When Mo(110) on N-ended Ta2N(−12−11) (ε-Fe2N structure) is calculated with r2SCAN+rVV10, the separation work is 4.27 J m-2, the metal–substrate work of adhesion W_a (not exceeding 2σ_metal) is 4.27 J m-2, the contact angle (CA) is 74 ° and the interface distance d_int is 1.48 Å.
We ran r2SCAN with HSE06 band edges on VSn2/GaAs (100) (remark: this method failed its lab check) and found that its n-SBH is 0.56 eV and its p-SBH is 0.67 eV.
In experiments on SiC (F-43m), the band gap is 2.42 eV (2 K). When cubic silicon carbide (F-43m, no. 216) is calculated with dielectric-dependent hybrid r2SCAN, the calculated band-gap energy is 2.61 eV.
We ran HSE06 + spin-orbit coupling on the junction between Ge and Al0.5Ga0.5As, (110) orientation, at the in-plane lattice constant of Ge (remark: this method failed a lab check: barrier for electrons) and found that its conduction band step from Ge to Al0.5Ga0.5As is 0.311 eV.
We ran HSE06 + spin-orbit coupling on the junction between GaAs0.625Sb0.375 and AlAs0.5625Sb0.4375, (001) orientation, at the in-plane lattice constant of GaAs0.625Sb0.375 and found that its conduction band step from GaAs0.625Sb0.375 to AlAs0.5625Sb0.4375 is 0.330 eV, its valence band step from AlAs0.5625Sb0.4375 to GaAs0.625Sb0.375 is 0.409 eV, its calculated energy gap of GaAs0.625Sb0.375 is 0.766 eV and its calculated energy gap of AlAs0.5625Sb0.4375 is 1.505 eV.
We ran r2SCAN on NiGe(101)/Ge(111) junction with W replacing Ni at the interface (1.79×10¹⁴ atoms/cm²) (remark: an idealized interface; this method failed its lab check) and found that its electron Schottky barrier height is 0.30 eV and its p-type SBH is 0.06 eV.
When TaNi2 on AlP(110) is calculated with r2SCAN, the areal energy density of the interface is 1.01 J m-2.
When the Cu2CdSiTe4 (110) (I-42m)/As2Te3 (201) (C2/m) interface is calculated with r2SCAN+rVV10 with HSE06 band edges, the valence band step from As2Te3 to Cu2CdSiTe4 is 0.04 eV and the conduction band step from As2Te3 to Cu2CdSiTe4 is 0.51 eV.
When single-layer GeS contacted by Ti (10-10) is calculated with r2SCAN+rVV10 with HSE06 band edges (remark: the sheet didn't stay whole; this method failed a lab check: a barrier's change between two contacts, against spectra), the n-SBH is 0.973 eV and the p-SBH is 1.427 eV.
When the LaAsTe (001) (Pnma)/CuCl (110) (F-43m) interface is calculated with r2SCAN+rVV10 with HSE06 band edges, the valence band step from CuCl to LaAsTe is 0.62 eV and the conduction band step from CuCl to LaAsTe is -1.29 eV.
We ran r2SCAN+rVV10 on HfO2 (010) (Pbca) grown on Fe (110) (Im-3m) (remark: this method missed its lab check) and found that its total (electronic + ionic) dielectric constant of the film's bulk phase along the interface normal is 22.4 and its clamped-ion bulk permittivity of the film material in the film thickness direction is 4.88.
We ran r2SCAN+rVV10 on Gd2BiO2 (001) (I4/mmm) grown on RuSi (110) (P213) and found that its d_min (film–substrate) is 2.84 Å and its interfacial dipole is -1.35 eV.
When Cmcm V2B3(010) on 6H SiC(10-10) is calculated with r2SCAN+rVV10, the d_min (film–substrate) is 2.10 Å and the interfacial dipole is -1.40 eV.
We ran HSE06 on palladium contact on GaN, Pd(001)/GaN(0001), with tellurium on the nitrogen site at the interface (1.42×10¹⁴ atoms/cm²) (remark: the cell has a built-in field; an idealized interface; the same calculation in r2SCAN failed its lab check on Si and Ge) and found that its electron Schottky barrier height is 1.54 eV and its p-type SBH is 1.65 eV.
We ran r2SCAN with HSE06 band edges on Os on ZnO(10-10) (remark: this method failed its lab check) and found that its n-SBH is 0.28 eV and its p-SBH is 2.22 eV.
When the W (110)/PbO (001) (litharge type) interface is calculated with r2SCAN+rVV10, the interface distance d_int is 2.77 Å.